First-principles data

Q: What does DSH give for C₆Br₄O₆Ru₂ [#12] (pressure: 0.5 GPa)?
A: The calculated Eg^dir is 5.217 eV.

Task: estimate the DFT-LDA result for YHBr2 [P63/mmc] (+1.2% biaxial strain in the (0001) plane).
Answer: calculated Eg^dir 3.202 eV

Task: estimate the GGA-PBEsol result for CsLiSe [#129].
Answer: calculated Eg^dir 2.402 eV

Task: estimate the HSE06+D3(BJ) result for TlOCl [#59].
Answer: calculated Eg^dir 2.344 eV

Q: What does evGW0@r2SCAN give for Ca₂MgSe₃ [#71]?
A: The calculated Eg^dir is 4.290 eV.

Task: estimate the HSE06 hybrid DFT result for Cd₅MgS₆ [#12].
Answer: calculated Eg^dir 1.468 eV

Task: estimate the N12 result for HgSc₂Se₂Te₂ [#5] (ε_biax = +3% in the (001) plane, all other strains zero).
Answer: calculated Eg^dir 1.255 eV

Q: What does DFT-LDA give for Pb₃Zn₂Se₅ [#12] (cell parameters taken from Pb₃Zn₂S₅)?
A: The calculated Eg^dir is 0.155 eV.

Q: What does DFT-LDA give for BiSeBr [#186]?
A: The calculated Eg^dir is 1.108 eV.
In experiments on BiSeBr (Pnma), the smallest direct gap is 1.54 eV (film, room-temperature photoluminescence peak).

Task: estimate the HSE06 hybrid DFT result for ZnGeO₃ [#12].
Answer: calculated Eg^dir 3.505 eV

Task: estimate the HSE06 hybrid DFT result for V₂O₅ [#12] (cell parameters taken from Nb₂O₅).
Answer: calculated Eg^dir 2.092 eV
Experiment gives unstrained V2O5 (Pmmn) a smallest direct gap of 2.3 eV (powder, diffuse reflectance).

Task: estimate the EV93 result for ZrSe₂ [#166].
Answer: calculated Eg^dir 1.212 eV
In experiments on ZrSe2 (P-3m1), the smallest direct gap is 1.61 eV.